DFT results

r²SCAN shifted to the HSE06 gap gives La₈O₈Te₃Se (P4/mmm) a refractive index at long wavelengths of 2.43, an electronic permittivity of 5.89, a refractive index at 589 nm of 2.59, a birefringence at long wavelengths of 0.134, a birefringence at 589 nm of 0.200 and a Abbe number of 10. r²SCAN+rVV10 shifted to the HSE06 gap gives C₁₄H₂₄FeKN₈ (I4/m) a refractive index at long wavelengths of 1.61, an electronic permittivity of 2.61, a refractive index at 589 nm of 1.63, a birefringence at long wavelengths of 0.009, a birefringence at 589 nm of 0.011 and a Abbe number of 49. r²SCAN shifted to the HSE06 gap predicts that LiAsF₆ (R-3) has a refractive index at long wavelengths of 1.41, an electronic permittivity of 2.00, a refractive index at 589 nm of 1.42, a birefringence at long wavelengths of 0.000, a birefringence at 589 nm of 0.000 and a Abbe number of 110. r²SCAN+rVV10 shifted to the HSE06 gap predicts that C₈H₃BrS₃ (P2₁/c) has a refractive index at long wavelengths of 2.03, an electronic permittivity of 4.10, a refractive index at 589 nm of 2.11, a birefringence at long wavelengths of 0.477, a birefringence at 589 nm of 0.545 and a Abbe number of 15. r²SCAN shifted to the HSE06 gap gives LaGaF₆ (R-3m) a refractive index at long wavelengths of 1.53, an electronic permittivity of 2.35, a refractive index at 589 nm of 1.54, a birefringence at long wavelengths of 0.017, a birefringence at 589 nm of 0.018 and a Abbe number of 110. r²SCAN shifted to the HSE06 gap gives La2Th5O13 (R3m) a refractive index at long wavelengths of 2.03, an electronic permittivity of 4.12, a refractive index at 589 nm of 2.07, a birefringence at long wavelengths of 0.007, a birefringence at 589 nm of 0.007 and a Abbe number of 42. r²SCAN+rVV10 shifted to the HSE06 gap predicts that C₁₄H₃₈N₄NiO₁₀ (P-1) has a refractive index at long wavelengths of 1.58, an electronic permittivity of 2.51, a refractive index at 589 nm of 1.60, a birefringence at long wavelengths of 0.125, a birefringence at 589 nm of 0.137 and a Abbe number of 50. r²SCAN+rVV10 shifted to the HSE06 gap predicts that Eu₈(CN)(CN₂)₃I₉ (P3m1) has a refractive index at long wavelengths of 2.05, an electronic permittivity of 4.18, a refractive index at 589 nm of 2.16, a birefringence at long wavelengths of 0.005, a birefringence at 589 nm of 0.014 and an onset of direct absorption at 1 per μm of 2.63 eV. r²SCAN shifted to the HSE06 gap predicts that Na₄RuN₃ (Cc) has a refractive index at long wavelengths of 2.15, an electronic permittivity of 4.64, a refractive index at 589 nm of 2.09, a birefringence at long wavelengths of 0.327, a birefringence at 589 nm of 0.504 and an onset of direct absorption at 1 per μm of 1.81 eV. r²SCAN+rVV10 shifted to the HSE06 gap predicts that C₂₄H₃₂N₁₀NiO₁₀ (P-1) has a refractive index at long wavelengths of 1.76, an electronic permittivity of 3.09, a refractive index at 589 nm of 1.81, a birefringence at long wavelengths of 0.429, a birefringence at 589 nm of 0.500 and a Abbe number of 19. r²SCAN shifted to the HSE06 gap predicts that CsKNpO₄ (I4mm) has a refractive index at long wavelengths of 1.89, an electronic permittivity of 3.56, a refractive index at 589 nm of 1.94, a birefringence at long wavelengths of 0.007, a birefringence at 589 nm of 0.017 and a Abbe number of 24. r²SCAN shifted to the HSE06 gap predicts that AlSnAsO₆ (P-31c) has a refractive index at long wavelengths of 1.91, an electronic permittivity of 3.64, a refractive index at 589 nm of 1.94, a birefringence at long wavelengths of 0.028, a birefringence at 589 nm of 0.025 and a Abbe number of 42. r²SCAN+rVV10 shifted to the HSE06 gap predicts that C₇H₆N₄S (P-1) has a refractive index at long wavelengths of 1.91, an electronic permittivity of 3.65, a refractive index at 589 nm of 2.03, a birefringence at long wavelengths of 0.636, a birefringence at 589 nm of 0.822 and a Abbe number of 6.7. r²SCAN+rVV10 shifted to the HSE06 gap predicts that CaSbS₂Br (C2/m) has a refractive index at long wavelengths of 2.50, an electronic permittivity of 6.24, a refractive index at 589 nm of 2.71, a birefringence at long wavelengths of 0.354, a birefringence at 589 nm of 0.500 and an onset of direct absorption at 1 per μm of 2.67 eV. r²SCAN+rVV10 shifted to the HSE06 gap predicts that (NH₄)₂Cd₃(SO₄)₃(OH)₂·2H₂O (Cmc2₁) has a refractive index at long wavelengths of 1.62, an electronic permittivity of 2.62, a refractive index at 589 nm of 1.63, a birefringence at long wavelengths of 0.010, a birefringence at 589 nm of 0.011 and a Abbe number of 69. r²SCAN shifted to the HSE06 gap gives Cd₃O₂F₂ (P2₁/c) a refractive index at long wavelengths of 1.85, an electronic permittivity of 3.41, a refractive index at 589 nm of 1.93, a birefringence at long wavelengths of 0.028, a birefringence at 589 nm of 0.056 and an onset of direct absorption at 1 per μm of 2.61 eV. r²SCAN+rVV10 shifted to the HSE06 gap gives NH₄Li(H₂PO₄)₂ (P2₁/c) a refractive index at long wavelengths of 1.52, an electronic permittivity of 2.33, a refractive index at 589 nm of 1.53, a birefringence at long wavelengths of 0.026, a birefringence at 589 nm of 0.026 and a Abbe number of 90. r²SCAN shifted to the HSE06 gap gives ordered Rb₀.₅Li₀.₅BCl₄ (R-3) a refractive index at long wavelengths of 1.68, an electronic permittivity of 2.83, a refractive index at 589 nm of 1.70, a birefringence at long wavelengths of 0.006, a birefringence at 589 nm of 0.006 and a Abbe number of 55. r²SCAN shifted to the HSE06 gap gives CsRbTcF₆ (P-31c) a refractive index at long wavelengths of 1.46, an electronic permittivity of 2.13, a refractive index at 589 nm of 1.47, a birefringence at long wavelengths of 0.013, a birefringence at 589 nm of 0.014 and a Abbe number of 64. r²SCAN+U+rVV10 shifted to the HSE06 gap predicts that CsLiMnCl₄ (P2₁/m) has a refractive index at long wavelengths of 1.67, an electronic permittivity of 2.78, a refractive index at 589 nm of 1.69, a birefringence at long wavelengths of 0.036, a birefringence at 589 nm of 0.038 and a Abbe number of 44. r²SCAN+rVV10 shifted to the HSE06 gap predicts that C20H31N8O11V3Zn2 (P1) has a refractive index at long wavelengths of 1.78, an electronic permittivity of 3.15, a refractive index at 589 nm of 1.81, a birefringence at long wavelengths of 0.122, a birefringence at 589 nm of 0.131 and a Abbe number of 27. r²SCAN+rVV10 shifted to the HSE06 gap gives Cs2Rh2NpS6 (C2/m) a refractive index at long wavelengths of 2.65, an electronic permittivity of 7.01, a refractive index at 589 nm of 2.99, a birefringence at long wavelengths of 0.349, a birefringence at 589 nm of 0.590 and an onset of direct absorption at 1 per μm of 2.31 eV. r²SCAN shifted to the HSE06 gap gives MgO (Ibam) a refractive index at long wavelengths of 1.62, an electronic permittivity of 2.63, a refractive index at 589 nm of 1.64, a birefringence at long wavelengths of 0.022, a birefringence at 589 nm of 0.024 and a Abbe number of 46. Experimentally, MgO (Fm-3m) has a refractive index of 1.7 (approximate). Experimentally, MgO (rocksalt, Fm-3m) has an electronic permittivity of 2.95 (single crystal, 295 K, infrared reflectance). r²SCAN shifted to the HSE06 gap predicts that TbWB₄ (Pbam) has a refractive index at long wavelengths of 5.40, an electronic permittivity of 29.1, a refractive index at 589 nm of 3.79, a birefringence at long wavelengths of 0.492, a birefringence at 589 nm of 0.504 and an onset of direct absorption at 1 per μm of 0.55 eV.